Simulation summary

ordered In0.5Ga0.5AlO3 (Cm) / DFT (PBEsol) / shortest distance from Al to its first shell of neighbours 1.751 Å / longest distance from Al to its first shell of neighbours 1.808 Å
Cd$_4$Te$_3$Se (P$\bar{4}$3m) / Stillinger-Weber (force field) / volume 32.3 Å³ per atom
Fe3PdN (Pm-3m) / HSE03 / largest spin moment on one atom 3.006 μB
HgMg$_3$S$_2$Se$_2$ (P3m1), -3% biaxial strain in the (11-20) plane / TPSS / volume 25.2 Å³ per atom
Na$_2$CaOF$_2$ (P4/mmm), -1% biaxial strain in the (001) plane / DFT (PBEsol) / volume 16.1 Å³ per atom
CuNbO$_3$ (R$\bar{3}$) / r2SCAN meta-GGA / density 5.973 g/cm³ / mean distance to the nearest neighbour 1.949 Å / lattice constant a 5.258 Å / lattice constant c 14.24 Å / shortest distance from Cu to another atom 2.062 Å
alpha-Ga$_2$O$_3$, at 2 GPa / DFT (PBEsol) / volume 9.6 Å³ per atom; vs experimental value: Ga2O3 (C2/m) at ambient pressure: volume = 10.44 Å³/atom (273 K, diffraction)
Ga$_4$Se$_3$S (P3m1), P3m1 order with 0% unlike pairs / PET-MAD-S 1.6+D3(BJ) (machine-learned potential) / volume 23.6 Å³ per atom
AuCuNiSn (Pmn2$_1$), +1% uniaxial strain along [001], other dimensions held / DFT (PBE) / mean distance to the nearest neighbour 2.704 Å / shortest distance from Au to its first shell of neighbours 2.717 Å / longest distance from Au to its first shell of neighbours 2.996 Å
LiGaF4 (R-3m) / PBE+D3(BJ) / formation energy -2.82 eV per atom
cubic BaZrO3 (Pm-3m), -1.6% uniaxial strain along [110] / DFT (PBE) (remark: doubtful) / hole mass (harmonic mean over directions) 1.248 m_e
Fe$_3$CoPt$_2$ (P3m1) / WC / theoretical band gap 0.00 eV
goethite (HFeO$_2$) (Pnma), +1% biaxial strain in the (010) plane / DFT (PBE) / electron effective mass 2.40 electron masses
hexagonal Ge$_2$Sb$_2$Te$_5$, +1% uniaxial strain along [11-20] / HSE06@PBE / theoretical band gap 0.42 eV; vs experimental value: unstrained Ge2Sb2Te5 (hexagonal, P-3m1): optical gap = 0.5 eV
HfTa$_2$TiO$_8$ (Cmm2) / r2SCAN meta-GGA / magnetic moment 0.15 μB per atom
HfSnSi$_2$O$_8$ (I$\bar{4}$m2) / LAK (remark: doubtful: it includes the strain energy of another functional's geometry) / formation energy -2.97 eV per atom